Simulation summary

## CdHg3ZnSe5 (R3m)
PET-OMat-S (machine-learned potential) results
shear modulus (VRH average): 15.89 GPa
VRH Young's modulus: 42.49 GPa
C11: 67.95 GPa
C12: 31.75 GPa
C13: 28.92 GPa
C33: 76.56 GPa

## Sc5AlN6 (Cmmm)
PBEsol results
shear modulus (VRH average): 165.0 GPa
VRH Young's modulus: 394.2 GPa
Poisson's ratio (Hill): 0.195
longitudinal wave velocity of the polycrystalline aggregate: 10.03 km s⁻¹
transverse wave speed cT in a polycrystalline solid: 6.179 km s⁻¹
Debye temperature derived from elastic moduli: 919.6 K

## Cd4HgTe5 (R3m)
Stillinger-Weber (force field) results
shear modulus (VRH average): 18.73 GPa
VRH Young's modulus: 49.00 GPa
C11: 69.75 GPa
C12: 30.23 GPa
C13: 27.73 GPa
C33: 72.15 GPa

## NaLiTeO4 (I-4)
MACE-MPA-0 (machine-learned potential) results
remark: doubtful: it relaxed to a cell whose proportions differ from the given one's by over 8%
shear modulus (VRH average): 12.23 GPa
VRH Young's modulus: 32.39 GPa
C11: 54.76 GPa
C12: 22.56 GPa
C13: 25.23 GPa
C33: 31.67 GPa

## Rb2NaCaF6 (Fm-3m)
HSE06 results
shear modulus (VRH average): 7.82 GPa
VRH Young's modulus: 21.74 GPa
C11: 54.95 GPa
C12: 21.99 GPa
C44: 4.50 GPa
Poisson's ratio (Hill): 0.390

## FeIn3 (P42/mnm)
PET-OMat-S (machine-learned potential) results
shear modulus (VRH average): 39.82 GPa
VRH Young's modulus: 101.8 GPa
C11: 122.9 GPa
C12: 51.43 GPa
C13: 60.04 GPa
C33: 99.52 GPa

## HfMoB4 (Immm)
MACE-MPA-0 (machine-learned potential) results
shear modulus (VRH average): 199.7 GPa
VRH Young's modulus: 479.3 GPa
Poisson's ratio (Hill): 0.200
longitudinal wave velocity of the polycrystalline aggregate: 7.533 km s⁻¹
transverse wave speed cT in a polycrystalline solid: 4.613 km s⁻¹
Debye temperature derived from elastic moduli: 719.3 K

## CaWO4 (I41/a)
r2SCAN results
shear modulus (VRH average): 38.07 GPa
VRH Young's modulus: 99.36 GPa
C11: 152.2 GPa
C12: 68.29 GPa
C13: 47.99 GPa
C33: 135.6 GPa
experimental value: shear modulus 37 GPa, Young's modulus 96 GPa, C11 143.9 GPa (300 K, ultrasound velocities), C12 63.5 GPa (300 K, ultrasound velocities), C13 56.17 GPa (300 K, ultrasound velocities), C33 128 GPa (single crystal, 293 K)

## Al2B4N5P (R3)
PET-OMAD-S (machine-learned potential) results
shear modulus (VRH average): 121.5 GPa
VRH Young's modulus: 304.6 GPa
C11: 475.9 GPa
C12: 131.9 GPa
C13: 93.09 GPa
C33: 310.9 GPa

## Mg2SnGeP4 (I-4)
PET-MAD-S 1.6 (machine-learned potential) results
shear modulus (VRH average): 29.30 GPa
VRH Young's modulus: 76.01 GPa
C11: 91.93 GPa
C12: 47.78 GPa
C13: 51.10 GPa
C33: 78.70 GPa

## InAlN2 (Pmm2)
r2SCAN results
shear modulus (VRH average): 82.94 GPa
VRH Young's modulus: 214.5 GPa
Poisson's ratio (Hill): 0.293
estimated Vickers hardness (empirical correlation): 12.52 GPa
longitudinal wave velocity of the polycrystalline aggregate: 7.176 km s⁻¹

## SrAuSi (P63/mmc)
MACE-MPA-0 (machine-learned potential) results
shear modulus (VRH average): 29.20 GPa
VRH Young's modulus: 74.16 GPa
C11: 108.1 GPa
C12: 43.57 GPa
C13: 32.93 GPa
C33: 66.08 GPa

## SnPbHf2O6 (R3m)
SevenNet-0 (machine-learned potential) results
shear modulus (VRH average): 50.20 GPa
VRH Young's modulus: 131.8 GPa
highest phonon frequency at q = 0 for the cell used in the calculation: 769.2 cm^-1
mixing enthalpy with respect to R3c PbHfO3 and R3c SnHfO3: -1.252 meV/atom
Poisson's ratio (Hill): 0.313
longitudinal wave velocity of the polycrystalline aggregate: 4.572 km s⁻¹

## Ga3AlP2Sb2 (Pmm2)
PBEsol results
shear modulus (VRH average): 38.15 GPa
VRH Young's modulus: 95.83 GPa
Poisson's ratio (Hill): 0.256
estimated Vickers hardness (empirical correlation): 5.761 GPa
longitudinal wave velocity of the polycrystalline aggregate: 5.000 km s⁻¹

## CuPd2In3 (P4/mmm)
PET-MAD-S 1.6 (machine-learned potential) results
shear modulus (VRH average): 24.36 GPa
VRH Young's modulus: 67.89 GPa
C11: 117.5 GPa
C12: 101.1 GPa
C13: 98.11 GPa
C33: 124.2 GPa

## MgCdZn2Te4 (R3m)
MACE-MPA-0 (machine-learned potential) results
shear modulus (VRH average): 15.58 GPa
VRH Young's modulus: 41.29 GPa
C11: 62.07 GPa
C12: 30.49 GPa
C13: 23.84 GPa
C33: 73.37 GPa